Computed values

Calculations on trigonal ordered Mg0.5Zn0.5O (space group P3m1) (P3m1 order with 17% unlike pairs) with MACE-MPA-0 (machine-learned potential) yield an average volume per atom of 12 Å^3/atom.

Experimentally, Os (P63/mmc) has a band gap of 0 eV (a metal, no gap). Calculations on Os (space group P63/mmc) with DFT-r2SCAN yield a computed band-gap energy of 0.0 eV.

Calculations on tetragonal intermetallic ScTa (space group P4/mmm) with DFT-PBEsol yield a density ρ of 9.637 g/cm^3, a mean NN distance of 2.852 Å, a unit-cell parameter a of 2.852 Å, a lattice constant c of 4.786 Å and a Sc-site bond length averaged over the 8 nearest neighbours of 2.991 Å.

With DFT-PBEsol, we obtain for GaAl3O6 (space group R3) a directionally averaged hole effective mass (harmonic mean) of 1.753 mₑ.

Calculations on monoclinic ordered NiSi0.25Ge0.75 (space group Cm) (-0.8% uniaxial strain along [100]) with DFT-PBEsol yield a unit-cell parameter a of 11.47 Å, a unit cell dimension b of 3.727 Å, a lattice constant c of 4.880 Å, a density ρ of 7.799 g/cm^3, a mean NN distance of 2.374 Å and a smallest first-neighbour distance of silicon of 2.323 Å.

Calculations on TiRu3O8 (space group C2/m) (-2% uniaxial strain along [001]) with MACE-MPA-0 (machine-learned potential) yield an average volume per atom of 11 Å^3/atom.

With LAK, we obtain for tetragonal PrOBr (praseodymium oxybromide) (space group P4/nmm) a largest on-site spin moment of 1.812 μB.

Calculations on tetragonal ordered In0.5Ga0.5P (space group P-4m2) (on the lattice of InGaAs2) with DFT-r2SCAN yield a lowest zone-center optical phonon frequency (negative if imaginary) of 89.63 1/cm.

Measurements on unstrained GaAs (F-43m) find a band gap of 1.5 eV (0 K). Calculations on wurtzite gallium arsenide (space group P63mc) (+0.75% biaxial strain in the (0001) plane) with DFT-PBEsol yield a computed band-gap energy of 0.3 eV.

With DFT-PBEsol, we obtain for EuSrAsI (space group R3m) (+2.25% shear strain between [1-100] and [0001]) a mean NN distance of 3.066 Å, a smallest first-neighbour distance of europium of 2.955 Å and a distance from Eu to its farthest first-shell neighbor of 2.970 Å.

With DFT-PBE, we obtain for orthorhombic ZnSiO3 (zinc metasilicate) (space group Ibam) (+2.4% uniaxial strain along [001]) a CBM effective mass of 0.45 mₑ.

Calculations on Pb2TiTaO6 (space group P4/mmm) with DFT (LDA) yield an average volume per atom of 12 Å^3/atom.

In experiments on LiH (Fm-3m), the static permittivity is 12.9 (table mostly at 300 K). With DFT-PBE, we obtain for cubic LiH (lithium hydride) (space group Fm-3m) an ε(0) of 15.

With DFT-PBE, we obtain for hexagonal ordered W0.5Mo0.5N (space group P63/mmc) an average volume per atom of 10 Å^3/atom.

Calculations on monoclinic magnesium zinc oxide (Mg6ZnO7) (space group C2/m) (+1% biaxial strain in the (100) plane) with rigid-ion Morse (force field) yield an average volume per atom of 10 Å^3/atom.

Experimentally, unstrained ZnS (10-layer polytype, P63mc) has a volume of 19.76 Å³/atom (diffraction). Calculations on 10H-zinc sulphide (+1.6% biaxial strain in the (0001) plane) with MACE-MPA-0 (machine-learned potential) yield an average volume per atom of 21 Å^3/atom.